Compound; Symmetry; Case; Functional; Remark; Theoretical direct band gap [eV]; expt.
GaB2N3; Imm2; (100) face, slab thickness = 5.4 Å; r²SCAN; -; 3.044; -
ordered Ge0.4Si0.6; C2/m; -; HSE06@PBE; -; 1.401; -
LiI; Fm-3m; -; HSE06@PBE; -; 5.193; band gap = 6.1 eV (rock salt, mostly low-temperature values)
Al2GaP3; Imm2; (010) face, slab thickness = 17.4 Å; GLLB-SC; -; 2.722; -
sphalerite-type cadmium selenide; -; (110) face, slab thickness = 12.9 Å; PBE0@PBE; -; 2.649; bulk CdSe (zinc blende, F-43m): band gap = 1.71 eV
2H-tin disulfide; P-3m1; two-dimensional structure, 3-layer; B3LYP; -; 2.910; bulk SnS2 (P-3m1): smallest direct gap = 2.88 eV (optical measurement)
ordered WS1.25Se0.75; Cm; two-dimensional structure, 2-layer; HSE06@PBE; -; 1.936; -
Cd2MgC3N6; C2/m; (010) face, slab thickness = 5.2 Å; r²SCAN; -; 2.619; -
wurtzite AlP; P63mc; (10-10) surface, 16.7 Å film; LAK; -; 2.633; bulk AlP (F-43m): smallest direct gap = 3.56 eV (300 K)
wurtzite zinc sulfide; -; (10-10) face, slab thickness = 9.8 Å; HSE06@PBE; -; 3.517; bulk ZnS (2H, P63mc): band gap = 3.91 eV (2 K, gap at Gamma)
Al2B2As3Sb; Cm; (010) face, slab thickness = 3.7 Å; PBEsol+D3(BJ); -; 1.591; -
ZnTe (zinc telluride); -; (10-10) slab, ≈7 Å thick, Te → Se substitution at the outermost Te sites; PBEsol+D3; -; 2.150; -
SnZrHfSe6; P312; two-dimensional structure, 1-layer-thick film; GGA-PBE; doubtful: the gap is so narrow that the bands may be crossed or inverted; 0.523; -
In5AlAs6; Cm; (010) face, slab thickness = 19.1 Å; GGA-PBE; -; 0.588; -
orthorhombic silver aluminate; -; (010) face, slab thickness = 6.9 Å; LAK; -; 1.592; -
Si3GeSn2; P3m1; (11-20) surface, 8.4 Å film, hydrogen-capped; HSE; -; 1.873; -